1. NbO$_8$TiV$_2$ (Pmmm), under an applied pressure of 20 GPa: SevenNet-0 (machine-learned potential) volume 10.3 Å³/atom
2. Cu$_2$S$_4$SnZn (I$\bar{4}$): MACE-MPA-0 (machine-learned potential) volume 20.4 Å³/atom [observed: volume 20.02 Å³/atom (293 K, diffraction)]
3. B2 AlRu (Pm$\bar{3}$m): SCAN (remark: without LO-TO splitting) highest zone-center phonon 338 cm-1
4. BaNbO$_6$PbZr (Pmm2): DFT-PBE formation energy -2.79 eV/atom
5. ordered In$_2$S$_{1.5}$Te$_{1.5}$ (C2/m): r²SCAN+D3(BJ) mean distance from the In site to its first shell of neighbours 2.756 Å
6. Sc3GaAl2N6 (Amm2), +1.2% biaxial strain in the (100) plane: DFT-r2SCAN (remark: doubtful) electron effective mass 0.35 m_e
7. alpha-Cl$_2$Mg (R$\bar{3}$m), biaxial ε$_∥$ = +2.4%, (0001) plane: PBE+D2 (remark: without LO-TO splitting) highest zone-center phonon 319 cm-1
8. trigonal Te (P3$_1$21), biaxial ε$_∥$ = +0.75%, (0001) plane: PBEsol+D3 energy relative to the unstrained cell 0.482 meV/atom, mean in-plane stress, positive in tension 0.372 GPa
9. layered LiNbO$_2$, biaxial ε$_∥$ = +0.5%, (0001) plane: GW (G0W0@PBE) theoretical smallest direct gap 2.342 eV
10. Ba$_2$BiNbO$_6$ (P4/mmm): MACE-MPA-0 (machine-learned potential) volume 16.4 Å³/atom
11. ordered WS$_{1.5}$Te$_{0.5}$ (P3m1), uniaxial [1$\bar{1}$00] strain of +0.5%: rev-vdW-DF2 lattice constant a 3.267 Å, lattice constant c 12.81 Å, density 8.322 g/cm³, mean distance to the nearest neighbour 2.477 Å, shortest distance from Te to its first shell of neighbours 2.716 Å, longest distance from Te to its first shell of neighbours 2.719 Å
12. In2Al2GaP5 (C2): DFT-PBE theoretical band gap 1.69 eV
13. ordered PdVGe$_{0.5}$Si$_{1.5}$ (Pm): DFT-PBE (remark: doubtful) density of states within about 0.2 eV of the Fermi level 0.337 states/eV per atom
14. NiMn3Te4 (C2/m): DFT-r2SCAN magnetic moment 0.38 μB/atom
15. TaGeSi (Cm): DFT (LDA) mean distance from the Ta site to its 10 nearest neighbours 2.713 Å
16. ordered CoTa$_{0.5}$Nb$_{0.5}$O$_4$ (C2/m): PBE+U largest spin moment on one atom 0.000 μB
17. N$_2$SiZn (R3m): PBEsol+D3 (remark: without LO-TO splitting) highest zone-center phonon 1018 cm-1
18. Cu$_2$NiPt (P3m1): PW91 (remark: doubtful: it includes the strain energy of another functional's geometry) formation energy 0.01 eV/atom
19. TiO2 (Fd-3m), -0.75% biaxial strain in the (110) plane: DFT-PBEsol volume 24.1 Å³/atom [observed: unstrained TiO2 (P42/mnm): volume 10.41 Å³/atom (diffraction)]
20. HgAgBrI (P3m1), at 6 GPa: PBE+D3(BJ) volume 24.8 Å³/atom
21. LuO$_4$Ta (I$\bar{4}$m2): DFT (LDA) density 8.492 g/cm³, mean distance to the nearest neighbour 1.991 Å, lattice constant a 3.946 Å, lattice constant c 10.55 Å, mean distance from the Lu site to its 6 nearest neighbours 2.168 Å [observed: LuO4Ta (phase not stated): density 9.75 g/cm³]
22. B$_2$LaO$_6$Sc (R$\bar{3}$): DFT-r2SCAN (remark: doubtful) electron effective mass 5.16 m_e
23. CsCl-type CaTl (Pm$\bar{3}$m): PBE+D3(BJ) (remark: without LO-TO splitting) highest zone-center phonon 138 cm-1
24. Ge$_3$Ni$_2$Pt$_4$ (Amm2), uniaxial [001] strain of +1%: DFT-PBEsol (remark: doubtful) longest distance from Ge to its first shell of neighbours 2.688 Å